| crystal | space group | case | functional | remark | result | experimental value |
|---|---|---|---|---|---|---|
| SnSb2Te4 | - | 2D form, +1% biaxial strain in its plane | GGA-PBEsol | - | conduction band minimum below the vacuum level 4.43 eV | - |
| AlScN2 | P4/mmm, no. 123 | - | LDA | - | volume 9.7 Å³ per atom | - |
| Nb2TaTiN4 | P4/mmm, no. 123 | - | GGA-PBE | doubtful: it includes the strain energy of another functional's geometry | E_form -1.33 eV per atom | - |
| Nb2CN | I4/mmm, no. 139 | - | r²SCAN | - | mass per unit volume 7.980 g/cm3; mean nearest-neighbour (NN) spacing 2.189 Å; unit cell dimension a 4.437 Å; lattice constant c 17.91 Å | - |
| ZnMg3Si2O8 | R-3m, no. 166 | - | GGA-PBE | - | unit cell dimension a 5.803 Å; lattice constant c 14.04 Å; mass per unit volume 3.924 g/cm3; mean nearest-neighbour (NN) spacing 1.797 Å; d_min(Si–first shell) 1.678 Å; maximum distance from Si to its first-shell neighbors 1.680 Å | - |
| RuPtIr2Si4 | Pm, no. 6 | - | GGA-PBE | - | mean density of states in a window of roughly ±0.2 eV centred on EF 0.334 states/eV per atom | - |
| chalcopyrite magnesium silicon nitride | I-42d, no. 122 | -0.5% uniaxial strain along [001] | GGA-PBEsol | - | computed direct band gap 3.585 eV | MgSiN2 (Pna21): smallest direct gap = 6.35 eV (film, optical transmittance) |
| MoTi | Pm-3m, no. 221 | - | r²SCAN | - | E_form -0.01 eV per atom | - |
| Ca3SeTe2 | P-6m2, no. 187 | - | r²SCAN | - | electron effective mass 0.51 m₀ | - |
| MgSc | Pm-3m, no. 221 | on the lattice of ScAg | GGA-PBEsol | - | mean nearest-neighbour (NN) spacing 2.930 Å; average distance from the Mg site to its 8 nearest neighbors 2.930 Å | - |
| FeMnCl4 | - | 2D form | GGA-PBE | - | density of states at the Fermi level 0.943 states/eV per atom; spin polarization near the Fermi level -100 %; maximum atom-resolved spin moment 4.530 μB | - |
| Ni2Y2SiTe | R3m, no. 160 | - | GGA-PBEsol | - | volume 19.3 Å³ per atom | - |
| CaZn3O4 | Amm2 | - | r²SCAN | - | unit cell dimension a 3.382 Å; unit cell dimension b 7.854 Å; lattice constant c 8.256 Å; mass per unit volume 4.547 g/cm3; mean nearest-neighbour (NN) spacing 1.985 Å; d_min(O–first shell) 1.943 Å | - |
| MnFe3Ni4 | P2/m | +0.75% biaxial strain in the (001) plane | CHGNet 0.3.0 (machine-learned potential) | - | total energy per atom referenced to zero strain 0.679 meV atom⁻¹; average in-plane stress (tensile positive) 1.322 GPa | - |
| zirconium titanate | I-4m2, no. 119 | +2.4% uniaxial strain along [110] | GGA-PBEsol | - | volume 12.8 Å³ per atom | - |
| α-cristobalite silica | - | at 8 GPa | GGA-PBEsol | - | lowest optical phonon frequency at Γ (imaginary shown as negative) 88.94 cm⁻¹; relative permittivity εr (electronic contribution, averaged over directions) 2.705 | SiO2 (P41212) at ambient pressure: electronic permittivity = 2.21 (in the basal plane) |